First-principles data

Q: What does GGA-PBE give for CuMnSb (space group F-43m, #216) (remark: not the ground state; without LO-TO splitting)?
A: The highest zone-center phonon is 188 cm-1.

Q: What does rVV10 give for CuH4CoO4 (space group P-1, #2) (remark: without LO-TO splitting)?
A: The highest zone-center phonon is 3558 cm-1.

Q: What does PET-OMat-S (machine-learned potential) give for wurtzite aluminum nitride (space group P6_3mc, #186) (uniaxial [0001] strain of +0.8%) (remark: without LO-TO splitting)?
A: The highest zone-center phonon is 701 cm-1.
When AlN (F-43m) is measured, the highest zone-centre phonon is 646 cm⁻¹ (film, infrared spectroscopic ellipsometry).

Q: What does GGA-PBE give for W2IrCu (space group Pmm2) (remark: without LO-TO splitting)?
A: The highest zone-center phonon is 223 cm-1.

Task: estimate the GGA-PBEsol result for KPb2PCl2 (space group P-6m2, #187) (under 8 GPa) (remark: without LO-TO splitting).
Answer: highest zone-center phonon 283 cm-1

Task: estimate the SevenNet-0 (machine-learned potential) result for AgAlOSe (space group R3m) (remark: without LO-TO splitting).
Answer: highest zone-center phonon 555 cm-1

Task: estimate the GGA-PBE result for beta-silicon nitride (initial space group P63/m) (remark: without LO-TO splitting).
Answer: highest zone-center phonon 1029 cm-1
Experimentally, it has a highest zone-centre phonon of 1045 cm⁻¹ (beta, ceramic, 300 K, micro-Raman).

Q: What does r2SCAN meta-GGA give for LaAsO4 (lanthanum arsenate) (space group I4_1/amd, #141) (under 16 GPa) (remark: without LO-TO splitting)?
A: The highest zone-center phonon is 946 cm-1.

Q: What does PET-OMAD-S+D3(BJ) (machine-learned potential) give for Mg2AsCl (space group R3m, #160) (remark: doubtful: it relaxed to a cell whose proportions differ from the given one's by over 8%; without LO-TO splitting)?
A: The highest zone-center phonon is 339 cm-1.

Task: estimate the PET-OMat-S (machine-learned potential) result for MgLi2SiS4 (space group Pmn2_1, #31) (remark: without LO-TO splitting).
Answer: highest zone-center phonon 518 cm-1

Q: What does GFN1-xTB (tight binding) give for SiGe (space group P3m1, #156) (+2% (10-10) biaxial strain, out-of-plane dimension fixed) (remark: without LO-TO splitting)?
A: The highest zone-center phonon is 403 cm-1.
Experimentally, Si0.5Ge0.5 (diamond-type random alloy, Fd-3m) has a highest zone-centre phonon of 490 cm⁻¹ (film, 300 K, Raman scattering).

Task: estimate the MACE-MPA-0 (machine-learned potential) result for NiAg9 (space group P-6m2, #187) (remark: without LO-TO splitting).
Answer: highest zone-center phonon 186 cm-1

Task: estimate the GGA-PBEsol result for B2 YCu (in the unit cell of YRh) (remark: without LO-TO splitting).
Answer: highest zone-center phonon 158 cm-1

Task: estimate the PET-OMat-S (machine-learned potential) result for CaPbSn2Se6 (space group P4/mmm, #123) (remark: without LO-TO splitting).
Answer: highest zone-center phonon 208 cm-1

Task: estimate the MACE-MPA-0 (machine-learned potential) result for MnLi (space group Pm-3m, #221) (in the unit cell of MnV) (remark: without LO-TO splitting).
Answer: highest zone-center phonon 418 cm-1

Task: estimate the PET-OMat-S (machine-learned potential) result for SiNiGe (space group P6_3/mmc, #194) (remark: without LO-TO splitting).
Answer: highest zone-center phonon 285 cm-1

Q: What does r2SCAN meta-GGA give for a two-dimensional structure of Ge2SSe (remark: doubtful: it relaxed to a cell whose proportions differ from the given one's by over 8%; without LO-TO splitting)?
A: The highest zone-center phonon is 344 cm-1.

Task: estimate the MACE-MPA-0 (machine-learned potential) result for K3Cl2Br (space group P-6m2, #187) (remark: without LO-TO splitting).
Answer: highest zone-center phonon 189 cm-1

Q: What does SevenNet-l3i5 (machine-learned potential) give for Li3Ag3F5Br (space group P3m1, #156) (remark: without LO-TO splitting)?
A: The highest zone-center phonon is 489 cm-1.

Task: estimate the PET-OMat-S (machine-learned potential) result for Na6InAuS4 (space group R-3, #148) (remark: without LO-TO splitting).
Answer: highest zone-center phonon 306 cm-1

Q: What does rSCAN give for rock-salt TiC (space group Fm-3m) (at 12 GPa) (remark: without LO-TO splitting)?
A: The highest zone-center phonon is 557 cm-1.

Q: What does DFT-LDA give for LiCuIn2Se4 (space group I-4, #82) (-3.6% biaxial strain parallel to (001)) (remark: without LO-TO splitting)?
A: The highest zone-center phonon is 442 cm-1.

Task: estimate the SevenNet-l3i5 (machine-learned potential) result for Os4GeSi3 (space group R3) (remark: without LO-TO splitting).
Answer: highest zone-center phonon 424 cm-1

Q: What does MACE-MPA-0 (machine-learned potential) give for Sn2GeSiO8 (space group C2, #5) (remark: without LO-TO splitting)?
A: The highest zone-center phonon is 943 cm-1.